Mg2PdO4 in Cmmm, Cu substituting for Pd, 1 in 4
functional: HSE06
lattice parameter along the a axis: 5.970 Å
b: 8.379 Å
c-axis lattice parameter: 2.980 Å
⟨d<sub>NN</sub>⟩ (dopant site, 6-fold coordination): 1.928 Å
relative variation of the volume per atom: -1.326 %

A15 SnV<sub>3</sub>, Pt replacing Sn, sublattice concentration 1/8
functional: r2SCAN
lattice parameter along the a axis: 4.915 Å
⟨d<sub>NN</sub>⟩ (dopant site, 12-fold coordination): 2.695 Å
relative variation of the volume per atom: -1.226 %

trigonal Co<sub>3</sub>ZrSc<sub>2</sub> in P-3m1, trigonal
functional: r2SCAN
lattice parameter along the a axis: 4.470 Å
c-axis lattice parameter: 10.95 Å

trigonal ordered Sn<sub>0.3125</sub>Ge<sub>0.625</sub>Si<sub>0.0625</sub> in P3m1, trigonal
functional: PBEsol
lattice parameter along the a axis: 4.179 Å
c-axis lattice parameter: 27.69 Å

tetragonal Ir<sub>2</sub>TiCaGe in I-4m2, tetragonal
functional: r2SCAN
lattice parameter along the a axis: 4.051 Å
c-axis lattice parameter: 11.26 Å
mass density: 9.796 g/cc
mean nearest-neighbour (NN) spacing: 2.655 Å
smallest interatomic separation: 2.534 Å

hexagonal GaInSTe in P-6m2, hexagonal, I replacing Te, sublattice concentration 1/8
functional: r2SCAN+D3(BJ)
lattice parameter along the a axis: 3.940 Å
c-axis lattice parameter: 16.79 Å
⟨d<sub>NN</sub>⟩ (dopant site, 3-fold coordination): 2.955 Å
relative variation of the volume per atom: -0.309 %

tetragonal CuAg<sub>2</sub>PTe<sub>4</sub> in I-4, tetragonal, Au replacing Cu, sublattice concentration 1/4
functional: r2SCAN
lattice parameter along the a axis: 6.324 Å
c-axis lattice parameter: 11.65 Å
⟨d<sub>NN</sub>⟩ (dopant site, 4-fold coordination): 2.698 Å
relative variation of the volume per atom: 1.394 %

tetragonal Fe<sub>2</sub>B in I4/mcm, tetragonal, Mo replacing Fe, sublattice concentration 1/16
functional: PBEsol
lattice parameter along the a axis: 5.016 Å
c-axis lattice parameter: 4.195 Å
⟨d<sub>NN</sub>⟩ (dopant site, 15-fold coordination): 2.506 Å
relative variation of the volume per atom: 2.198 %

tetragonal SnPtRuSc in I-4m2, tetragonal
functional: r2SCAN
lattice parameter along the a axis: 4.316 Å
c-axis lattice parameter: 7.196 Å

tetragonal Al<sub>2</sub>Ni<sub>3</sub>Ta in P4/mmm, tetragonal
functional: r2SCAN
lattice parameter along the a axis: 2.831 Å
c-axis lattice parameter: 9.333 Å
mass density: 9.123 g/cc
mean nearest-neighbour (NN) spacing: 2.490 Å
average distance between Ni and its 8 nearest neighbours: 2.540 Å

tetragonal Nb<sub>5</sub>Te<sub>4</sub> in I4/m, tetragonal, Cd replacing Nb (12-fold site), sublattice concentration 1/15
functional: r2SCAN
lattice parameter along the a axis: 10.45 Å
c-axis lattice parameter: 3.650 Å
⟨d<sub>NN</sub>⟩ (dopant site, 12-fold coordination): 3.050 Å
relative variation of the volume per atom: -0.427 %

Cd7SSe2Te4 in Cm, In substituting for Cd (site 4 of 7), 1 in 14
functional: r2SCAN
lattice parameter along the a axis: 32.05 Å
b: 4.535 Å
c-axis lattice parameter: 6.312 Å
⟨d<sub>NN</sub>⟩ (dopant site, 4-fold coordination): 2.761 Å
relative variation of the volume per atom: 1.133 %

beta-MoB<sub>2</sub>, Ga replacing Mo, sublattice concentration 1/8
functional: r2SCAN
lattice parameter along the a axis: 3.007 Å
c-axis lattice parameter: 21.05 Å
⟨d<sub>NN</sub>⟩ (dopant site, 10-fold coordination): 2.413 Å
relative variation of the volume per atom: 0.427 %

cubic Ir<sub>7</sub>Ru in Fm-3m, cubic, Pt replacing Ir (next to 12 Ir), sublattice concentration 1/28
functional: r2SCAN
lattice parameter along the a axis: 7.678 Å
⟨d<sub>NN</sub>⟩ (dopant site, 12-fold coordination): 2.735 Å
relative variation of the volume per atom: 0.224 %

rock-salt InN in Fm-3m, cubic, Mg replacing In, Mg doping level: 12.5%
functional: r2SCAN
lattice parameter along the a axis: 4.628 Å
⟨d<sub>NN</sub>⟩ (dopant site, 6-fold coordination): 2.303 Å
relative variation of the volume per atom: -2.186 %

triclinic AlIn<sub>5</sub>PSb<sub>5</sub> in P1, triclinic
functional: PBEsol
lattice parameter along the a axis: 4.502 Å
b: 8.993 Å
c-axis lattice parameter: 10.01 Å

monoclinic Al<sub>2</sub>In<sub>4</sub>P<sub>5</sub>As in Cm, monoclinic
functional: r2SCAN
lattice parameter along the a axis: 17.87 Å
b: 4.095 Å
c-axis lattice parameter: 8.188 Å

wakefieldite (VYO<sub>4</sub>)
functional: HSE06
lattice parameter along the a axis: 7.120 Å
c-axis lattice parameter: 6.269 Å
expt.: a = 7.12, c = 6.289 Å (diffraction)

trigonal AlCo<sub>2</sub>Si<sub>2</sub> in P-3m1, trigonal, Na replacing Si, Na doping level: 16.7%
functional: r2SCAN
lattice parameter along the a axis: 3.962 Å
c-axis lattice parameter: 4.675 Å
⟨d<sub>NN</sub>⟩ (dopant site, 11-fold coordination): 2.695 Å
relative variation of the volume per atom: 5.615 %

cubic Y<sub>3</sub>MgC in Pm-3m, cubic
functional: r2SCAN
lattice parameter along the a axis: 4.994 Å

tetragonal BiAlNi<sub>2</sub>Ti<sub>2</sub> in I-42d, tetragonal
functional: PBEsol
lattice parameter along the a axis: 5.842 Å
c-axis lattice parameter: 11.67 Å
mass density: 7.492 g/cc
mean nearest-neighbour (NN) spacing: 2.452 Å
smallest interatomic separation: 2.414 Å

A15 PtMo<sub>3</sub> in Pm-3n, cubic, Pd replacing Mo, Pd doping level: 4.17%
functional: r2SCAN
lattice parameter along the a axis: 4.985 Å
⟨d<sub>NN</sub>⟩ (dopant site, 14-fold coordination): 2.888 Å
relative variation of the volume per atom: 0.040 %

HfZr3MoC5 in Cm
functional: r2SCAN
lattice parameter along the a axis: 5.662 Å
b: 9.807 Å
c-axis lattice parameter: 13.46 Å

hexagonal Nb<sub>3</sub>ZrN<sub>4</sub> in P-6m2, hexagonal, P replacing N (next to 6 Nb), sublattice concentration 1/16
functional: r2SCAN
lattice parameter along the a axis: 3.049 Å
c-axis lattice parameter: 11.24 Å
⟨d<sub>NN</sub>⟩ (dopant site, 6-fold coordination): 2.357 Å
relative variation of the volume per atom: 3.199 %

A15 CoV<sub>3</sub>, Cu replacing Co, sublattice concentration 1/8
functional: r2SCAN
lattice parameter along the a axis: 4.623 Å
⟨d<sub>NN</sub>⟩ (dopant site, 12-fold coordination): 2.612 Å
relative variation of the volume per atom: 0.506 %

rhombohedral Zn<sub>5</sub>CdMgO<sub>7</sub> in R3m, rhombohedral
functional: r2SCAN
lattice parameter along the a axis: 3.256 Å
c-axis lattice parameter: 56.57 Å

orthorhombic CuAu<sub>3</sub> in Pmmn, orthorhombic
functional: r2SCAN
lattice parameter along the a axis: 4.688 Å
b: 5.589 Å
c-axis lattice parameter: 4.940 Å
mass density: 16.79 g/cc
mean nearest-neighbour (NN) spacing: 2.787 Å
smallest interatomic separation: 2.781 Å

WTi2SiC4 in Pm, B substituting for C (next to 1 Si, 2 Ti and 1 W), 1 in 16
functional: r2SCAN
lattice parameter along the a axis: 5.743 Å
b: 3.233 Å
c-axis lattice parameter: 10.71 Å
⟨d<sub>NN</sub>⟩ (dopant site, 4-fold coordination): 2.086 Å
relative variation of the volume per atom: 0.677 %

SrThCl6 in R-3
functional: PBEsol
lattice parameter along the a axis: 6.770 Å
c-axis lattice parameter: 19.29 Å
mass density: 3.463 g/cc
mean nearest-neighbour (NN) spacing: 2.699 Å
smallest interatomic separation: 2.673 Å

orthorhombic NiErC<sub>2</sub> in Amm2, orthorhombic
functional: PBEsol
lattice parameter along the a axis: 3.510 Å
b: 4.478 Å
c-axis lattice parameter: 5.943 Å
mass density: 8.887 g/cc
mean nearest-neighbour (NN) spacing: 1.812 Å
smallest interatomic separation: 1.363 Å
expt.: a = 3.516, b = 4.492, c = 6.014 Å (polycrystal, 295 K, powder XRD, on the paper's own axes)

VSe in Cmcm, Co substituting for V, 1 in 16
functional: r2SCAN
lattice parameter along the a axis: 3.829 Å
b: 6.403 Å
c-axis lattice parameter: 5.989 Å
⟨d<sub>NN</sub>⟩ (dopant site, 6-fold coordination): 2.621 Å
relative variation of the volume per atom: -0.513 %

BiSb3S6 in P21/m, As substituting for Sb (site 1 of 3), 16.7% As
functional: HSE06
lattice parameter along the a axis: 11.55 Å
b: 3.815 Å
⟨d<sub>NN</sub>⟩ (dopant site, 3-fold coordination): 2.367 Å
relative variation of the volume per atom: -1.175 %